Simulation summary

| Crystal | Symmetry | Case | Functional | Remark | Calculated band gap [eV] | experiment |
|---|---|---|---|---|---|---|
| 1T-PtS2 | - | under biaxial strain of +1.5% in the (10-10) plane | optB88-vdW | - | 0.5 | unstrained PtS2 (P-3m1): band gap = 0.95 eV (layer-type structure) |
| Ta5NbC3 | P3m1 | - | AM05 | - | 0.0 | - |
| CuCo2Ti3 | P4/mmm | under biaxial strain of +1.5% in the (001) plane | LDA | - | 0.0 | - |
| CaRh2O6 | P-31m | - | HSE06 | - | 0.0 | - |
| WAlLaO6 | P312 | - | HISS | - | 5.3 | - |
| Cd2Sn2As2BiSb | C2 | +2.4% uniaxial strain along [100] | HSE06 | doubtful: the gap is so narrow that the bands may be crossed or inverted | 0.1 | - |
| Nb4Mo | I4/m | +1% biaxial strain in the (001) plane, other dimensions held | PBEsol | - | 0.0 | - |
| LaTi2PdAu | I4mm | on the lattice of LaTi2PdRh | HSE06 | - | 0.0 | - |
| ZnTe | P6422 | -1.6% uniaxial strain parallel to [1-100] | evGW0@r²SCAN | - | 1.5 | unstrained ZnTe (cubic, F-43m): band gap = 2.26 eV (300 K) |
| RbHS | Cmcm | 3 GPa, Ama2 starting geometry | LDA | - | 2.8 | - |
| FeCaOS | Cmc21 | - | LDA | - | 0.0 | FeCaOS (polar hexagonal layered, CaZnOS type, P63mc): band gap = 1.43 eV (powder, diffuse reflectance UV-visible spectroscopy) |
| Pb2HfGeO8 | Immm | cell parameters taken from HfSn2GeO8 | LDA | - | 0.8 | - |
| gamma-TaNO | - | under biaxial strain of -1.6% in the (001) plane | r2SCAN | - | 2.6 | unstrained TaNO (C2/m): band gap = 2.03 eV (powder, optical) |
| ZnAu2Cl4 | I-42m | - | HSE06 | - | 2.4 | - |
| Nb2CaBaB8 | Immm | - | HSE06 | - | 0.0 | - |
| Al4PAsSb2 | Amm2 | - | LDA | - | 0.6 | - |
| rhombohedral Ni3C | - | under biaxial strain of +2% in the (10-10) plane, other dimensions fixed | PBEsol | - | 0.0 | - |
| ceria (CeO2) | - | [001]–[110] shear strain: +4.5% | r²SCAN+D3(BJ) | - | 2.2 | unstrained CeO2 (cubic, Fm-3m): band gap = 3.2 eV |
| NiRh3La2 | R-3m | - | HSE06 | - | 0.0 | - |
| AgCu2Ru | P3m1 | - | MS2 | - | 0.0 | - |
| IrLiRb2Br6 | P-3m1 | - | vdW-DF2 | - | 1.3 | - |
| SnAg4Mg | F-43m | - | HISS+SOC | - | 0.0 | - |
| Ca2TlIO6 | R3 | - | evGW0@PBEsol | - | 4.6 | - |
| HgGaS2 | I4/mcm | - | mBEEF | - | 0.0 | - |
| N2H8AtCl | F-43m | at 6 gigapascals | DD-RSH-CAM | - | 6.6 | - |
| Y4N2Br3Cl3 | Cm | - | DD-RSH-CAM+SOC | - | 4.1 | - |
| Mg4GeSe5 | I4/m | - | HSE06 | - | 1.5 | - |
| Zn3MgTe4 | P-42m | cell parameters taken from MnZn3Te4 | HSE06 | - | 2.3 | unstrained Zn3MgTe4 (alloy, F-43m): band gap = 2.4 eV (UV-vis-NIR transmittance) |
| TaTi2Si3C6 | P3m1 | - | rMS-RPBEl | - | 0.0 | - |
| Ti3ScN4 | Pm-3m | cell parameters taken from ScHf3N4 | PBEsol | - | 0.0 | - |
| AgCu3Nb2 | P-6m2 | - | rSCAN | - | 0.0 | - |
| FeRb2Br4 | I4/mmm | - | HSE06 | not the ground state | 3.2 | - |